Co2Cr2O7 [Fdd2] by PBE+U => magnetic moment 0.0 μ_B/atom
sodium ferrite (NaFeO2) [C2/m] by PBE+U => magnetic moment 0.0 μ_B/atom; vs measured: NaFeO2 (R-3m): saturation moment per atom = 1.25 μB (in a saturating field, pulsed-field magnetization to 25 T)
Fe2Co3Ga [P4/mmm], biaxially strained by +3% in the (100) plane by PBE => magnetic moment 1.6 μ_B/atom
iron platinum (FePt) [Pm-3m] by PW91 (remark: not the ground state) => magnetic moment 1.8 μ_B/atom; vs measured: FePt (L1_0, P4/mmm): saturation moment per atom = 1.7 μB (approximate value, magnetometry)
AlCoPtNi [Pmmm], +2% uniaxial deformation along [001] by LDA => magnetic moment 0.4 μ_B/atom
ilmenite-type manganese metastannate [R-3] by PBE+U => magnetic moment 0.0 μ_B/atom
FeNiCdZn [Pmm2], (001)-plane biaxial strain: +2.4%, cell clamped out of plane by revPBE => magnetic moment 0.8 μ_B/atom
Mn3SnN [R-3m] by LDA => magnetic moment 0.0 μ_B/atom; vs measured: Mn3SnN (perovskite, Pm-3m): saturation moment per atom = 0.396 μB (ferromagnetic, per Mn atom)
CoZnCr4O8 [F-43m] by mBJ => magnetic moment 1.1 μ_B/atom
WFe [Cmmm], +2% uniaxial strain along [001] by revPBE => magnetic moment 0.0 μ_B/atom
Pt2V2O7 [Fd-3m] by PBE+U => magnetic moment 0.4 μ_B/atom
FeCoNi2 [R-3m] by PBEsol => magnetic moment 1.4 μ_B/atom